Computed values

CdZnTe<sub>2</sub> (space group #156), ε<sub>biax</sub> = +1% in the (0001) plane; BLYP (remark: without LO-TO splitting); highest zone-center phonon frequency 149 cm⁻¹
ZB InP; DFT (PBE) (remark: without LO-TO splitting); highest zone-center phonon frequency 283 cm⁻¹ [experimental value: highest zone-centre phonon = 304 cm⁻¹ (at room temperature, by Raman scattering, on a single crystal)]